First-principles data

CoGeF4 [C2/c] / PET-OMat-S (machine-learned potential) / volume per atom 13 Å^3/atom
Ti8MnWCo2 [C2/m], +4.5% shear strain between [100] and [010] / DFT-PBEsol / computed energy band gap 0.0 eV
AgCuSe$_{4}$Y$_{2}$ [Pm], -2.4% biaxial strain in the (001) plane / MACE-MPA-0 (machine-learned potential) / energy relative to the unstrained structure 8.810 meV/atom / average in-plane stress (tensile positive) -2.367 GPa
NbRh [Pmma] / PET-OMAD-S (machine-learned potential) / enthalpy of formation -0.4 eV atom⁻¹
C$_{12}$H$_{6}$Se$_{6}$ [C2/c], at 8 GPa / rVV10 / volume per atom 12 Å^3/atom; vs experiment: C12H6Se6 (C2/c) at ambient pressure: volume 16.01 Å³/atom (295 K, diffraction)
AlTi$_{5}$W$_{4}$ [P4/mmm] / DFT-PBEsol (remark: without LO-TO splitting) / top zone-centre optical mode 318 cm⁻¹
rhombohedral In$_{2}$O$_{3}$, +6.75% shear strain between [1-100] and [11-20] / DFT-r2SCAN / energy relative to the unstrained structure 12.88 meV/atom / shear component of the stress tensor 4.735 GPa
Ni$_{2}$SbSn [P-6m2] / DFT-r2SCAN / enthalpy of formation -0.3 eV atom⁻¹
AuCsTe$_{3}$U [Cmcm], +2.4% biaxial strain in the (010) plane / DFT (LDA) / magnetic moment 0.3 Bohr magnetons per atom
HfZr3Sb2P2 [P3m1], -1.5% biaxial strain in the (10-10) plane / PET-OMAD-S (machine-learned potential) / energy relative to the unstrained structure 5.832 meV/atom / average in-plane stress (tensile positive) -3.027 GPa
InMo [P4/nmm] / DFT-PBEsol / density of states within about 0.2 eV of the Fermi energy 0.508 states/eV per atom
Sn7S2Se2Te3 [R-3m], +1.2% biaxial strain in the (0001) plane / SG4 / volume per atom 27 Å^3/atom
Al$_{2}$B$_{2}$Cr$_{3}$ [Cmmm], +2% biaxial strain in the (001) plane / optPBE-vdW (remark: not the ground state) / magnetic moment 0.4 Bohr magnetons per atom
Br$_{2}$Pb$_{3}$Te$_{2}$ [C2/m] / rVV10 / median of the optical transition energies 2.810 eV
tetragonal O$_{4}$Pb$_{3}$, +2% biaxial strain in the (100) plane, other dimensions held / DFT-PBEsol / electron band mass 0.39 m₀
C$_{4}$O$_{2}$Se$_{4}$ [P2$_{1}$/c], on the lattice of C4O2S4 / HSE06+D3 / computed E$_{g}$ (direct) 3.446 eV / directionally averaged hole effective mass (harmonic mean) 2.728 m₀
Ag$_{2}$SSe$_{3}$SiZn [Cm] / B3LYP / computed energy band gap 2.2 eV
Ni$_{5}$Pd$_{3}$ [P4/mmm] / AM05 / density of states within about 0.2 eV of the Fermi energy 1.681 states/eV per atom / near-E$_{F}$ spin polarization -76.40 % / highest spin moment of any atom 0.750 Bohr magnetons
Fe$_{5}$Pd [P-3m1] / DFT-HSE06 / density of states within about 0.2 eV of the Fermi energy 0.366 states/eV per atom / near-E$_{F}$ spin polarization -42.34 % / highest spin moment of any atom 3.250 Bohr magnetons
AsSe [P6$_{3}$/mmc], at 4.5 GPa / DFT (LDA) / average Fermi velocity 6.123 10⁵ m/s / enthalpy difference with respect to the Cmc21 structure 282.1 meV/atom
S$_{6}$Se$_{4}$VW$_{4}$ [P3m1] / r2SCAN+rVV10 / magnetic moment 0.1 Bohr magnetons per atom
HfW2O8 [P-3m1] / rev-vdW-DF2 / a 5.909 Å / c 5.892 Å / ρ 6.283 g/cc / average nearest-neighbor distance ⟨d$_{NN}$⟩ 1.810 Å / shortest center-to-vertex distance in the O coordination polyhedron 1.744 Å / maximum first-shell O–neighbour separation r$_{max}$ 1.812 Å
CaCrCoC2 [I-4m2], spins parallel / r2SCAN-L (remark: doubtful) / magnetic moment 0.2 Bohr magnetons per atom
O$_{5}$Sn$_{2}$Te [P-42$_{1}$c] / DFT-r2SCAN / volume per atom 17 Å^3/atom